Simulation summary

DFT (PBE) run on Y2ScInN4 (I-4m2) finished: hole effective mass mh* harmonically averaged over directions = 0.417 m0
MACE-MPA-0 (machine-learned potential) run on η-AuSn4 (No. 68) finished: volume = 26.2 Å3/atom [expt.: AuSn4 (Aea2): volume 24.84 Å³/atom (diffraction)]
MACE-MPA-0 (machine-learned potential) run on Ti8Si5Ge3 (No. 6) finished: shear modulus (VRH average) = 41.37 GPa, aggregate Young's modulus Y (VRH) = 111.1 GPa, Hill-averaged Poisson ratio = 0.342, polycrystalline longitudinal sound velocity = 5.835 km/s, polycrystalline transverse sound velocity = 2.857 km/s, ΘD (elastic) = 385.9 K
DFT (PBE) run on WMoGeSi3 (No. 38), uniaxial strain ∥ [010]: -2.25% (remark: doubtful) finished: average DOS within approximately ±0.2 eV of the Fermi level = 0.120 states/eV per atom
DFT (PBE) run on LiMg2Ga (No. 225) finished: bulk modulus B = 40 GPa
DFT (PBEsol) run on OsRuB4 (No. 25), (001) in-plane biaxial strain of +2% finished: average DOS within approximately ±0.2 eV of the Fermi level = 0.218 states/eV per atom, E(ε) − E(0) = 14.31 meV per atom, average of the two in-plane principal stresses (tension taken as positive) = 12.31 GPa
MACE-MPA-0+D3(BJ) (machine-learned potential) run on MgSc2SiO6 (No. 187) finished: second-order elastic constant C44 = 110.8 GPa, Hill-averaged Poisson ratio = 0.375, polycrystalline longitudinal sound velocity = 8.019 km/s, polycrystalline transverse sound velocity = 3.590 km/s, ΘD (elastic) = 547.5 K
hybrid DFT (HSE06) run on CaPdF6 (No. 148) finished: calculated direct gap Eg,dir = 4.253 eV
DFT (r2SCAN) run on TlIn3SbBi3 (No. 38), (001) in-plane biaxial strain of -1.5% finished: volume = 30.9 Å3/atom
DFT (LDA) run on Sn5Se2Te3 (R-3m), +2.4% uniaxial strain along [0001] finished: volume = 28.4 Å3/atom
MACE-MPA-0 (machine-learned potential) run on Zr4HfCN4 (No. 160) finished: volume = 12.3 Å3/atom
DFT (PBE) run on LaBiFe2O6 (No. 155) (remark: doubtful: it includes the strain energy of another functional's geometry) finished: formation energy per atom = -1.90 eV atom⁻¹
HSEsol run on CsMgF3 (Pm-3m), +1.5% uniaxial strain along [111] finished: calculated direct gap Eg,dir = 8.855 eV
DFT (PBE) run on IrPtGeSi (No. 11) finished: average DOS within approximately ±0.2 eV of the Fermi level = 0.152 states/eV per atom
DFT (LDA) run on SnGe3 (P-3m1), +1.6% biaxial strain in the (0001) plane finished: calculated band gap = 0.00 eV
PBE+U run on VGaO2F2 (No. 15) finished: maximum atom-resolved spin moment = 1.900 Bohr magnetons
PET-OMat-S (machine-learned potential) run on Ga5AlP6 (No. 157) finished: volume = 20.9 Å3/atom
rev-vdW-DF2 run on TaMoS2Te2 (P-6m2), +1.6% uniaxial strain along [0001] finished: average strain perpendicular to the loading direction = -0.107 %
rev-vdW-DF2 run on AsFeO2S (No. 25) finished: calculated density = 4.529 g/cm^3, mean nearest-neighbour (NN) spacing = 1.983 Å, a-axis length = 3.413 Å, cell length b = 4.221 Å, c = 4.957 Å, average of the 8 shortest interatomic distances from the As site = 2.648 Å
revTPSS run on AuInSn2 (No. 99) (remark: doubtful: the k-mesh, or the interpolation on it, may be too coarse) finished: average DOS within approximately ±0.2 eV of the Fermi level = 0.456 states/eV per atom, mean Fermi velocity ⟨vF⟩ = 8.082 10⁵ m/s
GW (G₀W₀@PBE) run on cubic BaSnO3 (Pm-3m) finished: calculated band gap = 1.31 eV [expt.: band gap 3.1 eV (perovskite)]
DFT (PBE) run on ZrTiCr2Fe2 (Amm2), -1% biaxial strain in the (010) plane finished: a-axis length = 8.061 Å, cell length b = 4.946 Å, c = 8.209 Å, calculated density = 7.200 g/cm^3, mean nearest-neighbour (NN) spacing = 2.502 Å, minimum distance from Cr to its nearest neighbors = 2.334 Å
PBE+U run on YFeTeO6 (P-31c) finished: a-axis length = 5.209 Å, c = 9.794 Å
DFT (PBE) run on ScInN2 (No. 164) finished: a-axis length = 3.268 Å, c = 15.93 Å, calculated density = 6.350 g/cm^3, mean nearest-neighbour (NN) spacing = 2.297 Å, minimum distance from N to its nearest neighbors = 2.259 Å, first-shell N bond distance (max.) = 2.340 Å
DFT (r2SCAN) run on Si6C5Ge (No. 156), under an applied pressure of 4.5 GPa finished: average DOS within approximately ±0.4 eV of the Fermi level = 0.123 states/eV per atom
PET-OMat-S (machine-learned potential) run on HgZnTe2 (No. 115), (110) in-plane biaxial strain of -1.5% finished: E(ε) − E(0) = 2.140 meV per atom, average of the two in-plane principal stresses (tension taken as positive) = -0.707 GPa
PET-OMAD-S (machine-learned potential) run on LuInN2 (No. 123) finished: shear modulus (VRH average) = 119.8 GPa, aggregate Young's modulus Y (VRH) = 276.6 GPa, second-order elastic constant C11 = 323.8 GPa, second-order elastic constant C12 = 16.91 GPa, second-order elastic constant C13 = 64.15 GPa, second-order elastic constant C33 = 262.4 GPa
DFT (PBE) run on Ge3Si3N8 (Cc), +2.4% biaxial strain in the (001) plane finished: effective mass of electrons = 0.35 m0
DFT (PBEsol) run on zincblende GaN, (001) in-plane biaxial strain of +1% (remark: without LO-TO splitting) finished: ω_max(Γ) = 531 cm-1 [expt.: unstrained GaN (F-43m): highest zone-centre phonon 552 cm⁻¹]
SevenNet-l3i5 (machine-learned potential) run on YInAl2N4 (No. 10) finished: formation energy per atom = -0.82 eV atom⁻¹
DFT (PBEsol) run on TiSi3O8 (No. 12) finished: hole effective mass mh* harmonically averaged over directions = 1.476 m0
DFT (PBE) run on Zn2SeTe (No. 156) finished: calculated direct gap Eg,dir = 0.443 eV [expt.: ZnSe0.5Te0.5 (alloy, F-43m): band gap 2.12 eV]